First-principles data

Within HSE06@PBE, NaMgBO₃ (C2/c) (+1% [100] uniaxial strain, lateral dimensions fixed) is found to have a calculated lowest direct band-gap energy E_dir of 5.318 eV.
Hf₃Ti₂CrN₆ (Pm) was studied in PET-OMat-S (machine-learned potential), where its arithmetic mean of the Voigt and Reuss shear moduli equals 134.6 GPa, its Hill-averaged Young's modulus equals 339.6 GPa, its Poisson's ratio νH in the Hill approximation equals 0.262, its aggregate compressional wave velocity VP equals 6.449 km/s, its shear sound speed (polycrystalline) equals 3.662 km/s and its Debye temperature from elastic constants equals 552.1 K.
In the lab, unstrained AlN (P63mc) shows a volume of 10.43 Å³/atom (diffraction). aluminium nitride (AlN) (uniaxial [0001] strain of -1.2%) was studied in DFT (PBEsol), where its V/N equals 10.4 Å³/atom.
Within DFT (PBEsol), ordered Sn₀.₂₅Si₀.₂₅Ge₀.₅ (P3m1) (under biaxial strain of -1.5% in the (0001) plane) is found to have a V/N of 24.2 Å³/atom.